{"formula": "orthorhombic K2TaNbO6", "sg": "No. 38", "xc": "GGA-PBEsol", "V/N [Å^3/atom]": 12.7}
{"formula": "monoclinic ordered Si0.5Ge0.375Sn0.125", "sg": "No. 8", "case": "+2.4% uniaxial strain along [010], other dimensions held", "xc": "GGA-PBE", "avg. NN distance rNN [Å]": 2.445, "smallest first-neighbour distance of germanium [Å]": 2.406, "longest Ge–neighbour distance in the first coordination sphere [Å]": 2.618}
{"formula": "yttrium hafnate pyrochlore", "xc": "GGA-PBE", "remark": "doubtful: the differences between the cells may be largely numerical noise or rounding", "average electron effective mass [m₀]": 0.64}
{"formula": "hexagonal CaMg4Y", "sg": "No. 187", "case": "-0.8% biaxial strain in the (0001) plane", "xc": "WC", "density of states within about 0.4 eV of the Fermi energy [states/eV per atom]": 0.824, "energy relative to the unstrained structure [meV/atom]": 0.894, "average in-plane stress (tensile positive) [GPa]": -0.707}
{"formula": "Sc2InAlO6", "sg": "R3", "xc": "MACE-MPA-0+D3(BJ) (machine-learned potential)", "ΔHf [eV per atom]": -3.10}
{"formula": "AuCuSn2", "sg": "Pnnm", "case": "+2% uniaxial strain along [010]", "xc": "GGA-PBE", "density of states within about 0.2 eV of the Fermi energy [states/eV per atom]": 0.340, "energy relative to the unstrained structure [meV/atom]": 0.959, "uniaxial stress (tension positive) [GPa]": 0.778}
{"formula": "tin(II) bromide", "case": "ultrathin sheet", "xc": "PW91", "ionization potential [eV]": 6.56}
{"formula": "gamma-gallium selenide", "xc": "PBE+D3(BJ)", "calculated smallest valence-to-conduction band gap at the same k-point [eV]": 0.777, "measured": "band gap = 2.1 eV (Photoluminescence)"}
{"formula": "monoclinic SnWO5", "sg": "No. 8", "xc": "GGA-PBEsol", "calculated smallest valence-to-conduction band gap at the same k-point [eV]": 2.129}
{"formula": "Na2FeO4", "sg": "Cmcm", "case": "-2.4% biaxial strain in the (001) plane, other dimensions held", "xc": "HSE06 hybrid DFT", "maximum local spin moment [Bohr magnetons]": 1.481}
{"formula": "TiTaAl2", "sg": "Amm2", "xc": "GGA-PBEsol", "ΔHf [eV per atom]": -0.32}
{"formula": "WMoS2Se2", "sg": "P-6m2", "xc": "r2SCAN meta-GGA", "remark": "doubtful: it includes the strain energy of another functional's geometry", "ΔHf [eV per atom]": -0.79}
{"formula": "hexagonal Zr4Al3C6", "sg": "No. 194", "case": "+1% uniaxial strain along [11-20]", "xc": "GGA-PBEsol", "V/N [Å^3/atom]": 12.2}
{"formula": "InCu7O4", "sg": "C2/m", "case": "+1% uniaxial strain along [001]", "xc": "GGA-PBE", "average electron effective mass [m₀]": 0.20}
{"formula": "CsCl-type MgDy", "xc": "GGA-PBEsol", "remark": "without LO-TO splitting", "ω_max(Γ) [cm-1]": 214}
{"formula": "orthorhombic HgCdSeTe", "sg": "No. 25", "xc": "r2SCAN meta-GGA", "V/N [Å^3/atom]": 32.3}
{"formula": "monoclinic InAl5P6", "sg": "No. 8", "xc": "GGA-PBE", "ΔHf [eV per atom]": -0.55}
{"formula": "monoclinic ordered Ta0.25Nb0.75O2", "sg": "No. 10", "xc": "optB88-vdW", "calculated energy band gap [eV]": 0.00}
{"formula": "cubic Ag4In7Sn", "sg": "No. 215", "xc": "PW91", "V/N [Å^3/atom]": 25.4}
{"formula": "cinnabar-type cadmium telluride", "xc": "PET-OMat-S (machine-learned potential)", "ΔE relative to the B1 phase [meV/atom]": -77.68}
{"formula": "tetragonal Sn3S2Se", "sg": "No. 139", "xc": "PET-OMat-S (machine-learned potential)", "V/N [Å^3/atom]": 25.9}
{"formula": "cubic Rb2MoHgF6", "sg": "No. 225", "xc": "PW91", "magnetic moment [μB per atom]": 0.20}
{"formula": "MnP-type PdGe", "sg": "Pnma", "xc": "PET-OMat-S (machine-learned potential)", "V/N [Å^3/atom]": 16.6, "measured": "volume = 15.75 Å³/atom (diffraction)"}
{"formula": "cubic lead fluoride", "sg": "No. 225", "case": "-2.4% biaxial strain in the (001) plane", "xc": "GW (G₀W₀@PBE)", "calculated energy band gap [eV]": 6.10, "measured": "unstrained PbF2 (cubic, Fm-3m): band gap = 5.0 eV"}
{"formula": "orthorhombic iron selenide", "sg": "No. 67", "case": "-1.2% biaxial strain in the (001) plane", "xc": "LAK", "maximum local spin moment [Bohr magnetons]": 2.844}
{"formula": "NiO", "sg": "P42/mnm", "xc": "GGA-PBE", "V/N [Å^3/atom]": 11.9, "measured": "NiO (Fm-3m): volume = 9.12 Å³/atom (diffraction)"}
{"formula": "orthorhombic BaPbTi2O6", "sg": "No. 38", "xc": "GGA-PBEsol", "V/N [Å^3/atom]": 12.6}
{"formula": "orthorhombic Ti2NbVSi4", "sg": "No. 47", "case": "+1.5% biaxial strain in the (001) plane", "xc": "GGA-PBE", "lattice parameter a [Å]": 3.566, "unit-cell parameter b [Å]": 4.464, "lattice constant c [Å]": 7.420, "mass density [g/cm3]": 4.947, "avg. NN distance rNN [Å]": 2.554, "smallest first-neighbour distance of silicon [Å]": 2.517}
{"formula": "ordered InTe0.5Se0.5", "case": "ultrathin sheet, +3% biaxial strain in its plane", "xc": "SevenNet-0 (machine-learned potential)", "energy relative to the unstrained structure [meV/atom]": 10.80, "average in-plane stress (tensile positive) [N/m]": 1.375}
{"formula": "Ge3SeTe2", "sg": "C2/m", "xc": "SCAN", "V/N [Å^3/atom]": 24.8}
{"formula": "BaPbO3", "sg": "Imma", "case": "-0.5% uniaxial strain along [100]", "xc": "GLLB-SC", "remark": "doubtful: the differences between the cells may be largely numerical noise or rounding", "average electron effective mass [m₀]": 0.39}
{"formula": "monoclinic BiSb3Se2Te3S", "sg": "No. 8", "case": "+1.2% shear strain between [010] and [100]", "xc": "MACE-MPA-0+D3(BJ) (machine-learned potential)", "energy relative to the unstrained structure [meV/atom]": 0.273, "σ_shear [GPa]": 0.248}